Simulation summary

According to PBE, AgTa2Sb3 (P-4m2, no. 115) has a density of states within about 0.4 eV of the Fermi level of 0.487 states/eV per atom.
At the SevenNet-0 (machine-learned potential) level, Hf2SiGeO8 (P-1, no. 2) shows a transverse speed of sound in a polycrystal of 3.728 km/s and an elastic Debye temperature of 562.2 K.
At the PBE level, a Mo-on-Ta substitution (MoTa) in monoclinic lanthanum tantalate (1-in-4 replacement) shows a net spin moment of the cell of 1 μB.
According to PBE, a Sb-on-Ni substitution (SbNi) (site 1 of 2) in Ni2ZrTiO6 (R3, no. 146) (1-in-8 replacement) (remark: doubtful) has a computed widest gap near the Fermi level of 0.838 eV and a computed gap between filled and empty levels of 0.000 eV.
According to PBEsol, a Co-on-Os substitution (CoOs) in SrCaOsH6 (F-43m, no. 216) (1-in-4 replacement) (remark: doubtful: the moment doesn't fit the electron count, so bands are partly filled on this k-mesh) has a net spin moment of the cell of 0.852 μB and a largest spin moment on one atom of 0.381 μB.
At the LDA level, neutral Hf on the Ti site (HfTi) (site 2 of 2) in HfTi2WSi8 (Pm, no. 6) (supercell of 24 atoms) shows a density of states within about 0.4 eV of the Fermi level of 0.388 states/eV per atom.
According to HSE06, a N-on-O substitution (NO) (next to 1 Nb, 1 Pb and 1 Sc) in ScPb2NbO6 (Amm2, no. 38) (doped with 16.7% nitrogen) has a computed widest gap near the Fermi level of 1.628 eV, a computed gap between filled and empty levels of 0.822 eV, a net spin moment of the cell of 1 μB and a largest spin moment on one atom of 0.557 μB. As measured, undoped ScPb2NbO6 (alloy, Pm-3m) has a band gap of 3.2 eV (optical absorption edge).
According to optB88-vdW, an isolated sheet of Sn2GeZnO4 (Pm, no. 6) (1L) (remark: doubtful) has an ionization energy of 4.8 eV.
At the PBE level, a film, in (001) orientation, of titanium disilicide (TiSi2) (around 7 angstroms thick, outermost silicon swapped out for nickel) shows a mean distance to the nearest neighbour of 2.388 Å, a height between the outermost atoms of 5.145 Å and a distance from a replaced site to the nearest atom of the rest of the film of 2.334 Å.
According to PBE, a (11-20)-oriented CuPt-ordered In2SbAs surface (film 4.5 angstroms in thickness) has a surface energy of 0.3 J/m2.
At the PBE level, a film, in (110) orientation, of cadmium telluride (CdTe) (~12 Å thick) shows an ionization energy of 5.3 eV.
According to r²SCAN, the (100) surface of Ca4Bi2O (I4/mmm) (4.7 Å film) has an ionization energy of 3.3 eV.
At the HSE06@PBE level, lithium aluminum telluride (LiAlTe2) (I-42d, no. 122) shows a computed band gap of 3.0 eV.
According to HSE06, Ta substituting for W in WMoO6 (P4cc) (1 in 4) (remark: doubtful: a missing or small moment may come from starting with too little spin, or none) has a net spin moment of the cell of 0.004 μB and a largest spin moment on one atom of 0.001 μB.
According to PBEsol, In2Al3As4P (Imm2, no. 44) has a formation energy of -0.3 eV/atom.
According to r²SCAN, a (11-20)-oriented Y2Sc2Si3 surface (P-6m2, no. 187) (film 7.1 angstroms in thickness) (remark: doubtful: it includes the strain energy of another functional's geometry) has a surface energy of 1.1 J/m2.